HSE06 run on CdCrF6 (R-3) finished: mean atomic volume = 14.7 Å3/atom [measured: volume 13.42 Å³/atom (diffraction)]